Simulation summary

crystal & space group & case & measured & method & result \\
\hline
MnPt$_6$Al$_5$ & C2/m & - & - & r2SCAN & plasma energy 4.60 eV; Fermi velocity v$_F$ (rms) 6.67 ×10⁵ m/s; product of electrical resistivity ρ and carrier mean free path λ 16.9 ×10⁻¹⁶ Ω m²; smallest intraband plasma frequency 3.27 eV; maximum Drude plasma frequency 5.53 eV; electrical resistivity times electron mean free path (ρ·λ) for transport along the best axis 12.5 ×10⁻¹⁶ Ω m² \\
K$_2$TbDyS$_4$ & P2/m & - & - & r2SCAN+rVV10 & average electron effective mass 0.55 mₑ \\
CaBi2Ta2O9 & C2/m & - & CaBi2Ta2O9 (Cmc21): volume = 13.21 Å³/atom (diffraction) & r2SCAN & atomic volume 13.7 A^3/atom \\
MnZrTiSe$_4$ & Cm & - & - & r2SCAN & atomic volume 21.7 A^3/atom \\
KNpTiO5 & C2/c & - & - & HSE06 & computed band-gap energy 2.73 eV \\
TlMnCl$_3$ & Pnma & - & - & r2SCAN+U+rVV10 & electron effective mass along the b axis 0.29 mₑ; m$_e$*[100] 0.63 mₑ; electron effective mass along c 21 mₑ \\
C$_{14}$H$_{12}$BBrN$_2$O$_2$ & C2/m & - & - & r2SCAN+rVV10 & energy spacing of the two uppermost valence bands 0.09 eV \\
La$_2$Y$_2$CSb$_2$ & I4/mmm & Mössbauer hyperfine parameters of 121Sb & - & r2SCAN+rVV10 & Sb isomer shift δ (vs. InSb) 1.62 mm/s; Sb quadrupole coupling constant 0.97 mm/s; EFG tensor eigenvalue V$_{zz}$ for Sb -2.20 ×10²¹ V/m²; Sb quadrupolar asymmetry parameter η$_Q$ 0.00 \\